Calculations on Ni3CoSi8 in Cmmm (uniaxial strain ∥ [001]: -3%) with GFN1-xTB (tight binding) yield a strain energy Es of 1.302 meV atom⁻¹ and a uniaxial normal stress (compression negative) of -0.562 GPa.

Calculations on a two-dimensional crystal of indium(II) sulfide (+3.2% in-plane uniaxial strain perpendicular to the shortest lattice vector) with HSE06+D3(BJ)-ATM yield an IP of 6.89 eV.

Calculations on Ni2LuSi2 in I4/mmm with PBE yield a N(E) within ~0.2 eV of EF of 0.591 states/eV per atom.

With PET-OMAD-S (machine-learned potential), we obtain for In6PAs5 in P3m1 (remark: without LO-TO splitting) a highest phonon wavenumber at q = 0 (without LO–TO splitting) of 310 cm-1.

Calculations on calcium nitride chloride in R-3m (uniaxial strain ∥ [0001]: -3%) with PBE+D3(BJ) yield a mean atomic volume of 18.3 A^3/atom.

With PBEsol, we obtain for CuLi2AgS2 in P-6m2 (at 8 GPa) a volumetric strain of -12.36 %.

With PBEsol, we obtain for CsVBr3 in P63/mmc (+1.5% biaxial strain in the (10-10) plane) (remark: not the ground state) a maximum local spin moment of 2.479 Bohr magnetons, a strain energy Es of 1.518 meV atom⁻¹ and a half-trace of the in-plane stress tensor (compression negative) of 0.508 GPa. In experiments on unstrained CsVBr3 (CsNiCl3 type, P63/mmc), the ordered moment is 1.8 μB (for V, extrapolated to 0 K, neutron diffraction).

With MACE-MPA-0 (machine-learned potential), we obtain for W3MoC4 in Imm2 (+0.75% uniaxial strain along [100]) a strain energy Es of 1.075 meV atom⁻¹ and a uniaxial normal stress (compression negative) of 4.446 GPa.

Calculations on PdNi3GeSi3 in Pm (+1% biaxial strain in the (100) plane) with r²SCAN yield a cell parameter a of 5.256 Å, a b-axis lattice constant of 3.412 Å, a unit-cell edge length c of 5.867 Å, a mass density of 6.934 g/cm3, an avg. NN distance rNN of 2.314 Å and a min. Ge–1NN distance of 2.413 Å.

With PBEsol, we obtain for RuTaBa2O6 in P4/mmm (uniaxial strain ∥ [100]: -2%) (remark: doubtful) a strain energy Es of 4.874 meV atom⁻¹ and a uniaxial normal stress (compression negative) of -5.655 GPa.

With PBE, we obtain for Al2Cu3Ag3 in R-3m a N(E) within ~0.2 eV of EF of 0.268 states/eV per atom.

With PBE, we obtain for a two-dimensional crystal of molybdenum(IV) telluride (under an in-plane biaxial strain of +1.5%) a work function of 4.59 eV.

With r2SCAN+D3(BJ), we obtain for SbF5 in P63/mmc (remark: doubtful) a computed smallest valence-to-conduction band gap at the same k-point of 4.928 eV.

Calculations on rhombohedral double perovskite BiBa2SbO6 with WC yield a mean atomic volume of 15.9 A^3/atom. In the lab, it shows a volume of 15.66 Å³/atom (diffraction).

Calculations on CoAgCu6 in P4/mmm (-3% biaxial strain in the (001) plane) with EAM (force field) yield a strain energy Es of 8.106 meV atom⁻¹ and a half-trace of the in-plane stress tensor (compression negative) of -3.924 GPa.

With PBEsol, we obtain for Na2CO3 in C2/m (-1.5% biaxial strain in the (001) plane) (remark: doubtful) a hole conductivity effective mass (directional harmonic mean) of 2.671 m0.